Calculated properties

1. MnK₂S₂ (space group Ibam): DFT (r2SCAN) shear modulus 12 GPa, Young's modulus 32 GPa
2. Zn₅Co₃ (space group Cmmm): DFT (r2SCAN) volume 12.5 Å³/atom
3. ZnHf₂C (space group Cmcm): DFT (r2SCAN) formation energy -0.69 eV/atom
4. Ni₄NbAs₂(211) surface (space group P4₂/mnm), no spin: DFT (r2SCAN) work function 4.73 eV
5. BaGe₂P₂ (space group P4₂mc): DFT (r2SCAN) density 4.57 g/cm³, energy above competing phases -21 meV/atom, cohesive energy 3.94 eV/atom [observed: density 4.6 g/cm³ (single crystal, measured density)]
6. YSrSi₄N₇ (space group P6₃mc): diffusion Monte Carlo on cohesion (with LDA's fixed nodes, against r2SCAN+rVV10) correction by diffusion Monte Carlo to the cohesive energy -0.09 eV per atom
7. Al₂Co(100) surface (space group Fd-3m), no spin: DFT (r2SCAN) work function 4.40 eV
8. ordered Mg₀.₅Cd₀.₅Te(100) surface (space group P-4m2): DFT (r2SCAN) surface energy 0.33 J/m2
9. GaNiZr(10-12) surface (space group P-62c), no spin: DFT (r2SCAN) surface energy 1.98 J/m2
10. Ag2Se (space group Pnma): hybrid DFT (HSE06) calculated band gap 0.29 eV [observed: Ag2Se (β, orthorhombic, P212121): band gap 0.15 eV (bulk)]
11. AgCa (space group Cmcm), compare: elements: DFT (PBEsol) volume in PBEsol 25.81 Å³ per atom, formation energy in PBEsol -0.310 eV per atom [observed: volume 27.05 Å³/atom (diffraction), formation enthalpy -56 kJ/mol (by solution calorimetry)]
12. Cu2ZnSiTe4 (space group I-4): HSE06+D3 calculated least direct gap 1.71 eV, calculated band gap with spin-orbit coupling 1.23 eV, density 5.94 g/cm³, energy above competing phases -10 meV/atom [observed: Cu2ZnSiTe4 (tetragonal): density 5.795 g/cm³ (from X-ray cell); Cu2ZnSiTe4 (tetragonal, I-42m): band gap 1.47 eV]